Computed values

clinopyroxene SrMnGe2O6(11-1); r²SCAN+U; surface energy: 0.95 J m⁻²
CsK(ClO4)2 [P2_1/m]; an optimally tuned hybrid (PBE-based); optimally tuned short-range exact-exchange fraction: 46.2 %; spread of the Wannier function used for tuning: 2.65 Å²
Ta2Te3 [C2/m]; DFT (LDA); volume: 24.9 Å³ per atom; vs expt.: volume 25.83 Å³/atom (diffraction)
ScTi2Al5 [I4/mmm]; DFT (r2SCAN); majority-minus-minority spin polarisation of the current: 0.00 %; ωp,min over all directions: 3.06 eV; maximum directional plasma frequency ωp,max: 3.83 eV; ρλ figure of merit: 16.4 10⁻¹⁶ Ω m²; ρ0λ along the optimal transport axis: 15.0 10⁻¹⁶ Ω m²; highest ρλ among the transport axes: 20.0 10⁻¹⁶ Ω m²
brownmillerite Sr2In2O5 [Ima2], Na substitutional on Sr; r²SCAN, against HSE06's band edges; energy separation between the deepest defect level and the nearest band edge: 0.35 eV; acceptor level above the VBM: 0.35 eV; classical carrier capture barrier ΔEb: 0.40 eV; E_peak of the acceptor emission: 1.14 eV
In4GeAs2S [I-4]; the study of doping limits (r²SCAN+rVV10, against HSE06's band edges); p-type doping limit relative to the valence band maximum: 0.62 eV; n-type doping limit below the conduction band minimum: -0.332 eV
Lu2Ni2In [Cmmm]; DFT (r2SCAN); ΔHf: -0.54 eV atom⁻¹
HfTiSb [I4/mmm]; DFT (r2SCAN); volumetric mass density: 9.57 g/cm³; energy above the convex hull of competing phases: 7 meV per atom; cohesive energy: 5.11 eV atom⁻¹; DOS at the Fermi level: 0.55 per eV per atom
rock-salt CrN [Fm-3m], interstitial Al; DFT (r2SCAN); binding energy Eb of one inserted Al atom: -6.81 eV; single-Al insertion potential: -2.27 V; ΔV_rel(Al_i): 19.6 Å3; ΔM_tot of the cell on adding one Al atom: 0.07 Bohr magnetons
GdCo12B6 [R-3m]; DFT (r2SCAN); volumetric mass density: 8.29 g/cm³; energy above the convex hull of competing phases: 13 meV per atom; cohesive energy: 5.40 eV atom⁻¹; DOS at the Fermi level: 0.58 per eV per atom
zinc silicon nitride (ZnSiN2) [Pmc2_1]; hybrid DFT (HSE06); volume: 10.3 Å³ per atom
GaAlN2 [Pmc2_1]; hybrid DFT (HSE06); computed band gap: 4.38 eV
Cd4BeTe5 [I-4]; DFT (r2SCAN); volume: 32.2 Å³ per atom
Sc5ZrN4(100) [C2/m]; RPBE; DFT-RPBE adsorption energy E_ads of N: -3.36 eV
Mg2ZnP2 [P3m1], (11-20) surface; r²SCAN+rVV10; surface energy: 1.02 J m⁻²
Bi2CoFeO6 [P4mm]; DFT (r2SCAN); magnetic moment: 0.00 Bohr magnetons per atom